DFT results

According to PET-MAD-S 1.6 (machine-learned potential), ordered Hg0.5Zn0.5Te (space group P-4m2) (remark: without LO-TO splitting) has a highest Γ-point phonon frequency of 172 cm-1. At the DFT (PBE) level, ordered Ba0.5Sr0.5TiO3 (space group P4mm) (-1.2% [100] uniaxial strain) (remark: without LO-TO splitting) shows a highest Γ-point phonon frequency of 773 cm-1. At the DFT (PBEsol) level, TiCoCu2 (space group P4mm) (remark: without LO-TO splitting) shows a highest Γ-point phonon frequency of 294 cm-1. At the PET-OMat-S (machine-learned potential) level, 4H-zinc(II) sulfide (-2.25% equibiaxial strain in (0001), other strain components zero) (remark: without LO-TO splitting) shows a highest Γ-point phonon frequency of 344 cm-1. In the lab, unstrained ZnS (F-43m) shows a highest zone-centre phonon of 277.5 cm⁻¹ (16 K, Raman scattering). At the SevenNet-0 (machine-learned potential) level, ScInAl2O6 (space group P-3m1) (remark: without LO-TO splitting) shows a highest Γ-point phonon frequency of 763 cm-1. According to DFT (PBEsol), PbCdS2 (space group R-3m) (remark: without LO-TO splitting) has a highest Γ-point phonon frequency of 251 cm-1. According to r2SCAN meta-GGA, ordered Cd0.25Zn0.75S0.75Se0.25 (space group Cm) (ε_biax = -0.8% in the (001) plane) (remark: without LO-TO splitting) has a highest Γ-point phonon frequency of 327 cm-1. At the DFT (PBE) level, LaYAl2O6 (space group R32) (-1.5% equibiaxial strain in (0001), other strain components zero) (remark: without LO-TO splitting) shows a highest Γ-point phonon frequency of 766 cm-1. According to SevenNet-l3i5 (machine-learned potential), GeGaSbS4 (space group I-4m2) (remark: without LO-TO splitting) has a highest Γ-point phonon frequency of 290 cm-1. At the DFT (PBEsol) level, ordered LiGa0.5Al0.5O2 (space group P-3m1) (remark: without LO-TO splitting) shows a highest Γ-point phonon frequency of 961 cm-1. At the DFT-LDA level, zinc-blende gallium(III) phosphide (remark: without LO-TO splitting) shows a highest Γ-point phonon frequency of 364 cm-1. In the lab, GaP (F-43m) shows a highest zone-centre phonon of 367 cm⁻¹ (zinc blende, Raman spectroscopy). According to PET-MAD-S 1.6 (machine-learned potential), CdZnO2 (space group P-4m2) (remark: without LO-TO splitting) has a highest Γ-point phonon frequency of 503 cm-1. According to DFT (PBEsol), chalcopyrite copper aluminium diselenide (space group I-42d) (+3% equibiaxial strain in (001), other strain components zero) (remark: without LO-TO splitting) has a highest Γ-point phonon frequency of 332 cm-1. According to SevenNet-0 (machine-learned potential), Sc2In2Al3N7 (space group R3m) (remark: without LO-TO splitting) has a highest Γ-point phonon frequency of 681 cm-1. At the SevenNet-0 (machine-learned potential) level, GaAl4BN6 (space group P3m1) (remark: without LO-TO splitting) shows a highest Γ-point phonon frequency of 1114 cm-1. At the DFT-LDA level, Janus SnSSe (space group P3m1) (-0.75% biaxial strain in the (0001) plane) (remark: without LO-TO splitting) shows a highest Γ-point phonon frequency of 315 cm-1. According to DFT (PBE), ordered Ge0.75Si0.25 (space group R3m) (-3% equibiaxial strain in (10-10), other strain components zero) (remark: without LO-TO splitting) has a highest Γ-point phonon frequency of 413 cm-1. According to SevenNet-l3i5 (machine-learned potential), ZrSiN2O (space group Cc) (remark: without LO-TO splitting) has a highest Γ-point phonon frequency of 947 cm-1. According to MACE-MPA-0 (machine-learned potential), AsMn2SbO6 (space group R3m) (remark: without LO-TO splitting) has a highest Γ-point phonon frequency of 604 cm-1. According to PET-OMAD-S (machine-learned potential), Ruddlesden-Popper Sr2TiO4 (space group I4/mmm) (at 15 GPa) (remark: without LO-TO splitting) has a highest Γ-point phonon frequency of 657 cm-1. In the lab, Sr2TiO4 (I4/mmm) at ambient pressure shows a highest zone-centre phonon of 578 cm⁻¹ (powder, Raman). According to DFT (PBE), HgCdSe2 (space group P3m1) (at 4 GPa) (remark: without LO-TO splitting) has a highest Γ-point phonon frequency of 193 cm-1. According to DFT (PBE), ringwoodite (magnesium orthosilicate) (+3.6% shear deformation between [001] and [110]) (remark: without LO-TO splitting) has a highest Γ-point phonon frequency of 796 cm-1. Measurements on unstrained Mg2SiO4 (spinel, Fd-3m) find a highest zone-centre phonon of 837 cm⁻¹ (powder, micro-Raman). According to r2SCAN+D3(BJ), YCl (yttrium monochloride) (space group P-3m1) (remark: without LO-TO splitting) has a highest Γ-point phonon frequency of 280 cm-1. According to r2SCAN meta-GGA, ZrSi7C8 (space group Pm) (remark: without LO-TO splitting) has a highest Γ-point phonon frequency of 899 cm-1.